formula	space group	system	functional	remark	net spin moment [μ_B/atom]	observed
LiCrTe₂	P3̄m1	-	DFT (PBEsol)	-	0.8	-
TaNi7	Fm-3m	+3% uniaxial strain along [110]	WC	-	0.1	-
Ca₂VO₃	Immm	-	DFT (LDA)	-	0.0	-
TiAu2	I4/mmm	-	AM05	doubtful: the smearing may have much effect on the result	0.1	-
Tl₂MnSnTe₄	I4̄2m	-	DFT (LDA)	-	0.0	-
Y4Rh2Co2BC	I4/mmm	-1% uniaxial strain along [001]	DFT (r2SCAN)	-	0.2	-
TbTeF	P4/nmm	-	MS-B86bl	-	2.0	-
Fe₃Cu	P6₃/mmc	-	BEEF-vdW	-	1.4	-
hcp Ni	-	-3% biaxial strain parallel to (101̄0), zero out-of-plane strain	DFT (LDA)	-	0.6	unstrained Ni (fcc, Fm-3m): saturation moment per atom = 0.61 μB (0 K)
CoCuBi	F4̄3m	-	DFT (LDA)	-	0.0	-
FeIrNi6	P4/mmm	-	PBEsol+SOC	-	0.8	-
NiGa₂S₄	C2/m	-	HSE06+D3(BJ)	-	0.0	-
NiO	-	two-dimensional structure, lattice fixed to that of SnO	WC	doubtful	0.5	-
MoSn₂O₆	P4₂/mnm	-	hybrid DFT (HSE06)	-	0.2	-
cubic Laves phase EuRh₂	-	-	PBEsol+U	-	2.2	-
Ni₂Fe	P2/m	under +1.8% shear between [010] and [001]	optPBE-vdW	-	1.3	unstrained Ni2Fe (alloy, Fm-3m): saturation moment per atom = 1.444 μB (2 K, SQUID)
CuMn₂InS₄	I4̄2m	lattice fixed to that of CuMn₂InSe₄	r2SCAN+rVV10	-	0.0	-
FeCu₃	Cmcm	-	DFT (r2SCAN)	-	0.0	-
Cr3PtAu4	P2/m	+1.2% uniaxial strain along [100]	DFT (r2SCAN)	-	0.0	-
Fe₃Ir₂PdNi₆	Pmm2	+2.4% biaxial strain parallel to (001), zero out-of-plane strain	DFT (r2SCAN)	-	1.3	-
TaCo2Al	Fm-3m	+2% biaxial strain in the (110) plane	WC	-	0.5	unstrained TaCo2Al (L2_1, Fm-3m): saturation moment per atom = 0.375 μB
Cr₂NbVO₈	P2/m	lattice fixed to that of Ti₂NbVO₈	DFT (PBEsol)	-	0.5	-
Fe₄Co₂SiGe	P4̄m2	under +2.25% shear between [001] and [100]	DFT (PBEsol)	-	1.2	-
Y2V2O7	Fd-3m	+1.5% biaxial strain in the (111) plane	DFT (r2SCAN)	-	0.2	-
MnBO3	R-3c	-	DFT (r2SCAN)	-	0.8	-
Fe2Co3Pd4	C2/m	-	hybrid DFT (HSE06)	-	1.5	-
Fe₂CoGe	F4̄3m	+1% strain applied along the [001] axis	rMS-RPBEl	-	1.3	unstrained Fe2CoGe (F-43m): saturation moment per atom = 1.35 μB (polycrystal, 5 K, SQUID magnetometry at 5 T)
trirutile Ta₂VO₆	-	(100)-plane biaxial strain: +2%	LAK	not the ground state	0.3	-
NbCo₂	P6₃/mmc	-0.5% strain applied along the [0001] axis	DFT (PBEsol)	-	0.3	-
MnPbTeO6	P312	-	hybrid DFT (HSE06)	not the ground state	0.3	-
double perovskite Ca₂MnWO₆	-	-	hybrid DFT (HSE06)	-	0.5	-
FePt2Ni	P4/mmm	-1.5% biaxial strain in the (001) plane	DFT (r2SCAN)	-	1.3	-